Calculated properties

According to DFT (PBEsol), NbFeGe2 [Pmmn, orthorhombic] (up-down-up-down spin configuration) has a theoretical band gap of 0.00 eV. At the DFT (PBEsol) level, Co2Ge (dicobalt germanide) [Pnma, orthorhombic] (-1.6% [010] uniaxial strain) shows a density of states within about 0.4 eV of the Fermi level of 1.110 states/eV per atom, a spin polarisation near the Fermi level of -18.17 %, a largest spin moment on one atom of 0.539 μB, an energy relative to the unstrained cell of 2.019 meV/atom and a uniaxial stress, positive in tension of -3.664 GPa. At the DFT (PBEsol) level, PtMn3 [P-4m2, tetragonal] (+1.6% [100] uniaxial strain) shows a lattice constant c of 3.742 Å, a density of 11.79 g/cm³, a mean distance to the nearest neighbour of 2.561 Å, a shortest distance from Pt to its first shell of neighbours of 2.564 Å, a longest distance from Pt to its first shell of neighbours of 2.695 Å and a mean transverse strain of -0.442 %. At the GFN1-xTB (tight binding) level, ZrS (zirconium monosulfide) [P4/nmm, tetragonal] ((110)-plane biaxial strain: -1.5%) shows a density of states within about 0.2 eV of the Fermi level of 3.651 states/eV per atom, a mean Fermi velocity of 0.829 10⁵ m/s and a mean in-plane stress, positive in tension of -2.001 GPa. According to DFT (PBEsol), BiTiCa2O6 [R3, rhombohedral] has a volume of 13.1 Å³ per atom. According to r²SCAN+rVV10, Sn2Ba4SO7 [C2/m, monoclinic] (remark: doubtful) has a hole mass (harmonic mean over directions) of 1.000 m_e. According to PET-OMat-S (machine-learned potential), MnFe3Ga4 [R3] has an energy of formation of -0.07 eV per atom. At the DFT-LDA level, NCl [F-43m, cubic] shows a density of states within about 0.2 eV of the Fermi level of 0.997 states/eV per atom and a mean Fermi velocity of 3.528 10⁵ m/s. According to HSE06+D3(BJ), Hf2VSSe5 [P3m1] has a net moment of 0.11 μB per atom. According to rev-vdW-DF2, GaInS3 [Cmc21, orthorhombic] ((010)-plane biaxial strain: +1.2%) has a theoretical band gap of 1.35 eV. Experiment gives unstrained GaInS3 (P61) a band gap of 2.73 eV (imaging spectroscopic ellipsometry). According to r2SCAN meta-GGA, SbNiF6 [R-3, rhombohedral] (under 6 GPa pressure) (remark: doubtful: two programs disagree under PBEsol) has a reflectance at 589 nm of 20.52 % and a refractive index at 193 nm of 1.573. At the DFT-LDA level, MnMgSi [P4/nmm, tetragonal] (-1.2% [001] uniaxial strain) shows a net moment of 0.60 μB per atom. At the LAK level, Nb2Ta2CN3 [Cm, monoclinic] shows a theoretical band gap of 0.00 eV. According to DFT (PBEsol), Si2CGe [Cmm2, orthorhombic] (+3% [001] uniaxial strain) has a volume of 15.2 Å³ per atom. At the DFT-LDA level, AlAsSe [P21/m, monoclinic] shows a mean electron mass of 0.27 electron masses. According to mBEEF, Au5Sn [R32] (+1.5% biaxial strain in the (0001) plane) (remark: doubtful: the k-mesh, or the interpolation on it, may be too coarse) has a density of states within about 0.2 eV of the Fermi level of 0.299 states/eV per atom.